{"compound": "Ga1 Hg1 Sb1 Te1", "space_group": "R3m", "method": "r2SCAN", "calculated energy band gap [eV]": 0.00}
{"compound": "Ba3 Bi1 O1", "space_group": "Pm-3m", "method": "r2SCAN", "magnetic moment [Bohr magnetons per atom]": 0.00}
{"compound": "Hf3 O8 Sn1", "space_group": "P2", "system": "(11-1) slab", "method": "r2SCAN", "surface formation energy [J/m2]": 1.53}
{"compound": "hcp osmium", "system": "gap: HSE06", "method": "Meep, on r2SCAN", "mask-induced best-focus difference between two pitches [nm]": 12.2, "contrast of the reticle's dense line/space pattern [%]": 91.0}
{"compound": "Co3NiSi8", "space_group": "Pm-3m", "method": "r2SCAN", "second-highest principal plasma energy divided by the highest": 1, "solar absorptance of a flat surface [%]": 45, "visible light transmittance of a film 10 nm thick [%]": 52, "negative of the ratio of the real to the imaginary part of the permittivity at 350 nm": 0.00, "spectral reflectance at 350 nm [%]": 43, "350 nm reflectivity contrast between light polarizations [points]": 0}
{"compound": "dysprosium orthoferrite", "space_group": "Pm-3m", "method": "r2SCAN+U", "ΔH_f [eV/atom]": -2.57, "lab value": "DyFeO3 (Pnma): formation enthalpy -2.858 eV/atom (compiled experimental thermochemistry)"}
{"compound": "Bi1 Ca2 O6 Sc1", "space_group": "P21/c", "method": "r2SCAN+rVV10", "K_0 [GPa]": 149}
{"compound": "Ra3Sc2O5I2", "space_group": "I4/mmm", "method": "AMSET (on r2SCAN's bands)", "electron mobility (μ_e) in the PD [cm² V⁻¹ s⁻¹]": 17.6, "hole drift mobility in the photodiode [cm² V⁻¹ s⁻¹]": 12.1}
{"compound": "Cu2 La2 Tl1", "space_group": "Cmmm", "method": "r2SCAN", "ΔH_f [eV/atom]": -0.32}
{"compound": "C2 Nb1 Ta1", "space_group": "R-3m", "system": "spin-orbit: if heavy", "method": "the Boltzmann equation for a metal (on r2SCAN's electron-phonon coupling, with PBEsol's spin-orbit correction)", "ρ_ph(300 K) [micro-ohm cm]": 23.18, "minimum over directions of the phonon-limited resistivity ρ at room temperature (r2SCAN, with SOC correction if any) [micro-ohm cm]": 22.24, "resistivity along the most resistive direction divided by that along the least resistive (r²SCAN, any spin-orbit correction included)": 1.14, "conduction-electron mean free path at room temperature calculated with r2SCAN plus any correction for spin-orbit interaction [nm]": 3.6, "τ_Drude (300 K, r2SCAN, SOC-corrected where applicable) [fs]": 4.0, "r2SCAN resistivity of a square wire of width 8 nm at room temperature, including any spin-orbit correction [micro-ohm cm]": 31.6}
{"compound": "B2 Cr1 Ta2", "space_group": "P4/mbm", "method": "r2SCAN, with independent particles", "film extinction coefficient at 365 nm": 2.58, "n_film(365 nm)": 3.27}
{"compound": "Nb8 V1", "space_group": "I4/mmm", "system": "(112) slab", "method": "r2SCAN", "surface formation energy [J/m2]": 2.38}
{"compound": "Mo2 O6 Sc1", "space_group": "P42/mnm", "system": "(101) slab", "method": "r2SCAN", "surface formation energy [J/m2]": 1.17}
{"compound": "As3 Ho4 S1", "space_group": "I4/mmm", "method": "r2SCAN", "ΔH_f [eV/atom]": -1.97}
{"compound": "ScCoP", "space_group": "Pnma", "method": "r2SCAN", "density ρ [g/cm³]": 5.46, "decomposition energy (negative if stable) [meV per atom]": -21, "E_coh per atom [eV/atom]": 5.20, "electronic density of states at the Fermi level N(E_F) [per eV per atom]": 0.30}
{"compound": "C1 Ga1 V3", "space_group": "Cmcm", "method": "r2SCAN", "electrical resistivity due to phonon scattering at room temperature in the direction of highest conductivity, calculated with r²SCAN [micro-ohm cm]": 59.23, "ratio of the largest to the smallest principal resistivity calculated with r2SCAN": 2.04, "phonon-limited resistivity at 77 K from the Ziman formula (r2SCAN) [micro-ohm cm]": 8.25, "temperature coefficient of the phonon-limited resistivity at room temperature in r2SCAN [% per K]": 0.393, "τ_Drude (300 K, r2SCAN) [fs]": 9.2, "plasma energy ħω_p (r2SCAN) [eV]": 2.72}
{"compound": "kesterite Ag2ZnGeS4", "space_group": "I-4", "method": "r2SCAN", "e_33,max [C m⁻²]": 0.33, "maximum longitudinal piezoelectric strain coefficient [pC/N]": 7.4, "piezoelectric voltage coefficient g_33 along the direction of its maximum [mV m/N]": 86.2, "max. piezoelectric shear coefficient d_shear [pC/N]": 16.7, "hydrostatic piezoelectric strain constant [pC/N]": 0.0, "maximum electromechanical coupling coefficient k_t² [%]": 1.3}
{"compound": "NbNiAs2", "space_group": "Pnma", "method": "r2SCAN", "ΔH_f [eV/atom]": -0.55}
{"compound": "Ba1 In6 Pd1", "space_group": "P4/mmm", "method": "r2SCAN", "electron–phonon coupling constant times mean square phonon energy (r2SCAN, including any spin–orbit correction) [meV²]": 45, "r2SCAN logarithmically averaged phonon energy ħω_log, with the spin-orbit coupling correction if any [meV]": 8.7}
{"compound": "Li5 O8 Si2 V1", "space_group": "C2", "method": "r2SCAN+U", "density ρ [g/cm³]": 2.67, "decomposition energy (negative if stable) [meV per atom]": 57}
{"compound": "BiI3-type ferric chloride", "method": "r2SCAN+U+rVV10", "density ρ [g/cm³]": 2.92, "decomposition energy (negative if stable) [meV per atom]": -97, "lab value": "density 2.9 g/cm³ (molysite, measured specific gravity)"}
{"compound": "C1 Ta1 W1", "space_group": "P3m1", "method": "the Boltzmann equation for a metal (on r2SCAN's electron-phonon coupling, with PBEsol's spin-orbit correction)", "conduction-electron mean free path at room temperature calculated with r2SCAN plus any correction for spin-orbit interaction [nm]": 9.4, "ρ_ph(300 K) [micro-ohm cm]": 12.69, "r2SCAN resistivity of a square wire of width 8 nm at room temperature, including any spin-orbit correction [micro-ohm cm]": 24.5, "τ_Drude (300 K, r2SCAN, SOC-corrected where applicable) [fs]": 11.7, "resistivity along the most resistive direction divided by that along the least resistive (r²SCAN, any spin-orbit correction included)": 1.27, "minimum over directions of the phonon-limited resistivity ρ at room temperature (r2SCAN, with SOC correction if any) [micro-ohm cm]": 10.88}
{"compound": "calcium tellurate", "space_group": "Pbcn", "method": "r2SCAN", "magnetic moment [Bohr magnetons per atom]": 0.00}
{"compound": "C1 P2 Sc4", "space_group": "Pbam", "method": "r2SCAN, for the best-conducting or the mean polarisation", "remark": "above a zero of ε1 at 0.67 eV that is too damped to count", "lowest plasmon energy for the electric field along the most conductive direction or averaged over directions [eV]": 17.22}
{"compound": "O3 Pt1 Sr1", "space_group": "Cmcm", "system": "temperature: 300", "method": "Boltzmann equation in the hybrid HSE06", "HSE06 lattice thermal conductivity κ_lat at room temperature, averaged over x, y and z [W/mK]": 29.1, "min. principal κ_L (300 K, BTE, HSE06) [W/mK]": 12.78, "κ_ph anisotropy ratio (max/min, 300 K, HSE06-BTE)": 4.02, "HSE06 mean relative line width of the phonon modes at room temperature from the Peierls-Boltzmann equation [%]": 0.65, "relative weight of the Wigner coherence term in κ_lat at room temperature (BTE with the HSE06 hybrid functional) [%]": 0.51}
{"compound": "Fe8 Ir1", "space_group": "I4/mmm", "method": "r2SCAN", "magnetic moment [Bohr magnetons per atom]": 2.50}
{"compound": "B1 Er4 Se3", "space_group": "Cmmm", "method": "r2SCAN, with independent particles", "film extinction coefficient at 365 nm": 0.90, "n_film(365 nm)": 2.57}
{"compound": "BaLaO", "space_group": "P4/nmm", "system": "compare: mixture", "method": "PBEsol", "volume V from the PBE functional revised for solids (PBEsol) [Å³/atom]": 36.46, "E_form at the PBEsol level [eV/atom]": -1.850, "largest atomic magnetic moment calculated with the PBEsol functional [μB]": 0.23}
{"compound": "CuZn2GaS4", "space_group": "I-42m", "method": "HSE06 with spin-orbit coupling where it matters, over all directions", "electron band mass [m_0]": 0.21}
{"compound": "La3Pd2Sn3", "space_group": "Cmcm", "system": "(001) surface", "method": "r2SCAN", "surface formation energy [J/m2]": 0.77}
{"compound": "Ta1 W7", "space_group": "Im-3m", "system": "spin-orbit: if heavy", "method": "the Boltzmann equation for a metal (r2SCAN, scaled by Ziman's formula, with PBEsol's spin-orbit correction)", "Ziman resistivity ρ_e-ph at T = 77 K (r²SCAN plus SOC correction, if any) [micro-ohm cm]": 0.67}
{"compound": "Al8 O14 Si1", "space_group": "Pmc21", "system": "(011) slab", "method": "r2SCAN+rVV10", "remark": "may be polar", "surface formation energy [J/m2]": 1.42}